DFT (PBEsol) gives Ga3SbN4 in P-43m a volume of 13.0 Å^3/atom. GFN1-xTB (tight binding) predicts that AlGa3N4 in Pc has a volume of 12.8 Å^3/atom. r2SCAN+D3(BJ) gives Mo₃ReS₄Te₄ in #6 a volume of 21.3 Å^3/atom. DFT-LDA predicts that NbW$_{2}$MoSi$_{8}$ in P2/m, No. 10 (biaxial ε$_{∥}$ = +1%, (010) plane) has a volume of 13.6 Å^3/atom. DFT-LDA gives Pt$_{4}$AgLiIn$_{2}$ in P4/mmm, No. 123 a volume of 15.4 Å^3/atom. SevenNet-l3i5 (machine-learned potential) predicts that LiFeMn$_{2}$O$_{6}$ in R3, No. 146 has a volume of 9.8 Å^3/atom. PET-OMat-S+D3(BJ) (machine-learned potential) gives cubic perovskite cesium strontium fluoride a volume of 22.0 Å^3/atom. MACE-MPA-0 (machine-learned potential) gives Ta4C in Pm-3m a volume of 16.0 Å^3/atom. rigid-ion Morse (force field) gives BTO in C222$_{1}$, No. 20 (biaxial ε$_{∥}$ = +1.6%, (001) plane) (remark: doubtful) a volume of 13.6 Å^3/atom. As measured, unstrained BaTiO3 (R3m) has a volume of 12.84 Å³/atom (diffraction). DFT (PBE) predicts that Y$_{2}$LuScO$_{6}$ in P3m1, No. 156 (20% unlike-species pairs, P3m1 ordering) has a volume of 12.9 Å^3/atom. PET-OMat-S (machine-learned potential) gives LiAu$_{2}$Sb$_{2}$ in I4/mmm, No. 139 (at 0.5 GPa) a volume of 25.0 Å^3/atom. MACE-MPA-0 (machine-learned potential) gives Sr$_{2}$ZrRuO$_{6}$ in I4/m, No. 87 a volume of 13.5 Å^3/atom.